First-principles data

According to r2SCAN, GeHfSi [Cmcm, No. 63] has an average volume per atom of 17.0 Å³/atom.
According to r2SCAN, MgHf$_2$N$_3$ (magnesium hafnium nitride) [Pnma, No. 62] has an average volume per atom of 11.2 Å³/atom.
At the r2SCAN level, Th$_3$Ge (thorium germanide) [I$\bar{4}$, No. 82] (NM calculation) shows an average volume per atom of 29.3 Å³/atom.
According to r2SCAN, Sc$_6$Ga$_2$N (scandium gallium nitride) [Fm$\bar{3}$m, No. 225] has an average volume per atom of 18.8 Å³/atom.
According to r²SCAN+rVV10, ordered GeSe$_{1.5}$S$_{0.5}$ [C2, No. 5] has an average volume per atom of 26.1 Å³/atom.
According to r2SCAN, La$_3$Y$_2$Hf$_5$N$_{10}$ (lanthanum yttrium hafnium nitride) [C2/m, No. 12] has an average volume per atom of 13.8 Å³/atom.
According to r2SCAN, Mg10AlSi8AsP20 [I-4] has an average volume per atom of 21.1 Å³/atom.
At the PBEsol level, Li$_2$Hf$_3$N$_4$ (lithium hafnium nitride) [R$\bar{3}$m, No. 166] shows an average volume per atom of 10.5 Å³/atom.
According to r2SCAN, Nb$_3$V$_5$O$_{20}$ (niobium vanadium oxide) [P4, No. 75] has an average volume per atom of 12.9 Å³/atom.
At the r2SCAN level, Y3Ga2 [P4/mbm] shows an average volume per atom of 25.4 Å³/atom.
At the HSE06 level, AsGe$_3$N$_7$Si$_3$ [P31c, No. 159] shows an average volume per atom of 11.9 Å³/atom.
At the r²SCAN+rVV10 level, chalcopyrite copper gallium ditelluride [I$\bar{4}$2d, No. 122] shows an average volume per atom of 26.9 Å³/atom.
In the lab, CaCl2 (Pnnm) shows a volume of 28.09 Å³/atom (diffraction). At the r2SCAN level, CaCl2 [Pa-3] shows an average volume per atom of 25.8 Å³/atom.
At the r2SCAN level, As$_2$Mg$_2$Sn$_7$Te$_8$ [R$\bar{3}$m, No. 166] shows an average volume per atom of 31.4 Å³/atom.
According to r2SCAN, mercury titanate (HgTiO$_3$) [C2/m, No. 12] has an average volume per atom of 13.2 Å³/atom.
According to r2SCAN, C$_{12}$CsMo$_3$O$_6$Ti$_{12}$ [P$\bar{6}$2m, No. 189] has an average volume per atom of 12.1 Å³/atom.